{"compound": "WC-type NbN", "system": "ε_[0001] = -0.5%, uniaxial", "method": "r2SCAN", "density of states within about 0.2 eV of the Fermi energy [states/eV per atom]": 0.087, "strain energy E_s [meV/atom]": 0.666, "axial stress under uniaxial loading (tensile positive) [GPa]": -3.851}
{"compound": "cubic AlN", "space_group": "F-43m, No. 216", "method": "r2SCAN", "volume per atom [Å³/atom]": 10.4, "measured": "AlN (P63mc): volume = 10.43 Å³/atom (diffraction)"}
{"compound": "orthorhombic Ba2SrTi3O9", "space_group": "Cmmm, No. 65", "system": "biaxial ε_∥ = +1%, (001) plane", "method": "r2SCAN", "unit cell dimension a [Å]": 5.675, "b [Å]": 17.00, "lattice constant c [Å]": 3.942, "density ρ [g/cm3]": 5.673, "average nearest-neighbour interatomic distance [Å]": 2.149, "shortest Ba–neighbor distance in the first coordination shell [Å]": 2.810}
{"compound": "cubic CuPt7", "space_group": "Fm-3m, No. 225", "method": "PBEsol", "formation energy per atom [eV/atom]": -0.07}
{"compound": "rhombohedral BaYbPBr", "space_group": "R3m, No. 160", "method": "PBE", "remark": "4f levels left out", "calculated E_gap [eV]": 1.39}
{"compound": "orthorhombic VCl2I2", "space_group": "Cmmm, No. 65", "method": "rev-vdW-DF2", "calculated E_gap [eV]": 0.18}
{"compound": "tetragonal SnGeO2", "space_group": "P4/nmm, No. 129", "system": "biaxial ε_∥ = +1.6%, (001) plane", "method": "LDA", "m_e* [m_0]": 0.24}
{"compound": "monoclinic WMo2VSeO7", "space_group": "Cm, No. 8", "method": "LDA", "calculated E_gap [eV]": 0.00}
{"compound": "hexagonal WMoS2Se2", "space_group": "P-6m2, No. 187", "system": "+1% biaxial strain parallel to (0001), zero out-of-plane strain", "method": "PBE+D3(BJ)", "calculated direct gap E_g,dir [eV]": 0.553, "measured": "WMoS2Se2 (alloy, P63/mmc): optical gap = 1.74 eV (nanostructure, UV-Vis absorbance)"}
{"compound": "3C-SiC", "space_group": "F-43m", "system": "+2% uniaxial strain along [001]", "method": "Tersoff (force field)", "lowest ω_opt(Γ) (< 0 if imaginary) [1/cm]": 945.9}
{"compound": "CoNi3Ge4", "space_group": "Pm", "system": "-3% uniaxial strain along [001]", "method": "PBEsol", "density of states within about 0.2 eV of the Fermi energy [states/eV per atom]": 0.339, "strain energy E_s [meV/atom]": 4.753, "axial stress under uniaxial loading (tensile positive) [GPa]": -3.819}
{"compound": "monoclinic PtHgO2", "space_group": "P21/c, No. 14", "system": "ε_[010] = +1%, uniaxial", "method": "PBEsol", "longest O bond length in the first coordination shell [Å]": 2.147, "strain averaged over the two transverse directions [%]": -0.400}
{"compound": "orthorhombic VNb2N3", "space_group": "Immm, No. 71", "method": "PBE", "calculated E_gap [eV]": 0.00}
{"compound": "LaLuO3", "space_group": "P3m1", "system": "+1.5% uniaxial strain along [11-20]", "method": "HSE06@PBE", "remark": "doubtful: the k-points may have missed a band edge, or a crossing of bands", "calculated direct gap E_g,dir [eV]": 6.380, "measured": "unstrained LaLuO3 (perovskite, Pnma): optical gap = 5.6 eV"}
{"compound": "VMoTe4", "space_group": "P-6m2", "system": "on the lattice of WMoTe4", "method": "rev-vdW-DF2", "maximum spin magnetic moment on a single atom [μB]": 0.867}
{"compound": "trigonal Mg6SeTe5", "space_group": "P3m1, No. 156", "method": "LDA", "m_e* [m_0]": 0.19}
{"compound": "monoclinic Si2GeN4", "space_group": "P21/m, No. 11", "system": "ε_[010] = +2%, uniaxial", "method": "GFN1-xTB (tight binding)", "direction-averaged hole mass m_h (harmonic mean) [m_0]": 2.030, "strain energy E_s [meV/atom]": 4.241, "axial stress under uniaxial loading (tensile positive) [GPa]": 5.753}
{"compound": "hexagonal In2GaAlO6", "space_group": "P-6m2, No. 187", "system": "[0001], [11-20] shear strain component = +1.5%", "method": "PBE", "strain energy E_s [meV/atom]": 0.786, "shear stress σ_s [GPa]": 1.457}
{"compound": "SnCSi2O8", "space_group": "Cmmm", "method": "MACE-MPA-0 (machine-learned potential)", "volume per atom [Å³/atom]": 9.4}
{"compound": "monoclinic TeSe5", "space_group": "C2, No. 5", "method": "PBEsol", "calculated E_gap [eV]": 0.27}
{"compound": "NaLaHfTiO6", "space_group": "F-43m", "method": "PBEsol", "volume per atom [Å³/atom]": 12.5}
{"compound": "trigonal NbMoN2", "space_group": "P-3m1, No. 164", "system": "at the lattice parameters of WMoN2", "method": "PBE", "density of states within about 0.4 eV of the Fermi energy [states/eV per atom]": 0.364}
{"compound": "rhombohedral Sc2GaAlO6", "space_group": "R3, No. 146", "system": "[0001], [1-100] shear strain component = +1.5%", "method": "PBEsol", "strain energy E_s [meV/atom]": 0.697, "shear stress σ_s [GPa]": 1.436}
{"compound": "cubic Cu3Co", "space_group": "Fm-3m, No. 225", "system": "at the lattice parameters of Cu3Al", "method": "PBE", "density of states within about 0.2 eV of the Fermi energy [states/eV per atom]": 1.382, "Fermi-surface average of v_F [10⁵ m/s]": 2.206, "spin polarisation near the Fermi level [%]": -75.11, "maximum spin magnetic moment on a single atom [μB]": 1.598, "isotropically averaged Drude plasma energy [eV]": 6.246, "mean ρ_0 × λ over crystal directions [10⁻¹⁶ Ω m²]": 6.729}